At the DFT-PBE level, IrCu5Al6 [Pmmm] shows a density of states within about 0.4 eV of the Fermi energy of 0.231 states/eV per atom.
According to rev-vdW-DF2, hexagonal GeSb4Te7 [P-3m1] has a unit-cell parameter a of 4.304 Å, a length of lattice vector c of 23.65 Å, a volumetric mass density of 6.357 g/cc and a mean distance to the closest neighbouring atom of 3.033 Å. When GeSb4Te7 (P-3m1) is measured, a = 4.21, c = 23.65 Å (hexagonal) and the density is 6.503 g/cm³ (trigonal, calculated from lattice parameters).
At the PET-OMat-S (machine-learned potential) level, CdPbGeS₄ [I4̄, #82] (+1.2% (001) biaxial strain) shows a strain energy of 0.564 meV atom⁻¹ and an average in-plane stress (σ_xx + σ_yy)/2 (tensile > 0) of 0.277 GPa.
At the DFT-PBE level, hexagonal La₂O₃ ([11̄00] axis strained by +2%, remaining dimensions unchanged) (remark: doubtful) shows a directionally averaged hole effective mass (harmonic mean) of 1.890 m0.
At the PBEsol0 level, wurtzite CdTe [P63mc] shows a calculated lowest direct band-gap energy E_dir of 1.780 eV. Experiment gives CdTe (P63mc) a band gap of 1.47 eV (film, UV-Vis absorption).
According to PET-MAD-S 1.6+D3(BJ) (machine-learned potential), Ga2TeSe [P-6m2] (P-6m2 order with 35% unlike pairs) has a mean atomic volume of 27.3 Å3/atom.
According to DFT-PBE, CdZnTe2 [P3m1] (-3% uniaxial strain along [11-20]) (remark: without LO-TO splitting) has a highest optical phonon frequency at Γ of 166 cm⁻¹.
According to DFT-r2SCAN, Ni₂Hf₃Si₃ [Cmcm, #63] (+2% (001) biaxial strain) has a density of states within about 0.4 eV of the Fermi energy of 0.431 states/eV per atom, a strain energy of 12.88 meV atom⁻¹ and an average in-plane stress (σ_xx + σ_yy)/2 (tensile > 0) of 6.612 GPa.
At the DFT-PBEsol level, ordered AlAs₀.₅Sb₀.₅ [R3m, #160] shows a directionally averaged hole effective mass (harmonic mean) of 0.191 m0, a VRH shear modulus G of 32.90 GPa, a polycrystalline Young's modulus (Hill) of 83.62 GPa, an elastic stiffness c11 of 109.6 GPa and an elastic stiffness c12 of 37.91 GPa.
According to PET-MAD-S 1.6 (machine-learned potential), α-Ti [P63/mmc] (at 2 GPa) has a mean atomic volume of 17.1 Å3/atom. In the lab, Ti (P63/mmc) at ambient pressure shows a volume of 17.66 Å³/atom (diffraction).
At the DFT-PBE level, Cu3In2ScO6 [C2/m] (remark: doubtful) shows a directionally averaged hole effective mass (harmonic mean) of 3.640 m0.
According to DFT-r2SCAN, Mg2Sn [Fm-3m] (on the lattice of Mg2Pb) (remark: without LO-TO splitting) has a highest optical phonon frequency at Γ of 215 cm⁻¹. In the lab, unstrained Mg2Sn (antifluorite, Fm-3m) shows a highest zone-centre phonon of 221 cm⁻¹ (ceramic, 300 K, Raman spectroscopy).
At the PET-OMat-S (machine-learned potential) level, MgCdZn3Se5 [R3m] shows an elastic stiffness c44 of 18.40 GPa.
According to DFT-PBE, NaTl-type AlLi (uniaxial [001] strain of +2%) (remark: without LO-TO splitting) has a highest optical phonon frequency at Γ of 359 cm⁻¹.
According to PET-OMAD-S (machine-learned potential), Ga₂ZnS₄ [Aem2, #39] has a mean atomic volume of 20.4 Å3/atom.
According to DFT-PBEsol, ordered Cd₀.₅Zn₀.₅Se [Cm, #8] has a min. Se–1NN distance of 2.430 Å and a d_max from Se to its first coordination shell of 2.642 Å.